DFT results

r2SCAN meta-GGA gives rhombohedral ordered Ga₀.₅Al₀.₅N (R3m) (+2% (101̄0) biaxial strain) a static dielectric constant of 9. r2SCAN meta-GGA predicts that trigonal CdHg₅Te₆ (P3m1) (under uniaxial strain of -0.8% in the [0001] direction) has a computed band gap of 0.0 eV. DFT (PBEsol) gives BaAg2Br8 (I422) a lattice constant a of 7.616 Å, a lattice constant c of 11.81 Å, a density of 4.811 g/cm³, a mean distance to the nearest neighbour of 2.578 Å, a shortest distance from Ag to its first shell of neighbours of 2.513 Å and a longest distance from Ag to its first shell of neighbours of 2.513 Å. HSE06 hybrid DFT gives rhombohedral CaIn₂PbBr₆ (R3) (under uniaxial strain of +3% in the [0001] direction) a computed smallest direct gap of 3.917 eV. DFT (PBEsol) predicts that MoAlN2 (P3m1) has a density of states within about 0.2 eV of the Fermi level of 0.738 states/eV per atom, a mean Fermi velocity of 2.351 10⁵ m/s, a shear modulus (Hill average) of 78.24 GPa, a Young's modulus (Hill average) of 210.4 GPa, an elastic constant C11 of 304.0 GPa and an elastic constant C12 of 148.6 GPa. r2SCAN meta-GGA gives tetragonal ordered Cs₁.₅Rb₀.₅S (P4̄m2) a mean electron effective mass of 0.36 electron masses. PBEsol+D3(BJ) gives cubic cadmium(II) oxide (Fm3̄m) a volume of 13 Å³ per atom. Measurements on it find a volume of 12.95 Å³/atom (diffraction). DFT (PBEsol) gives BSi2P (I-42d) a computed smallest direct gap of 0.223 eV.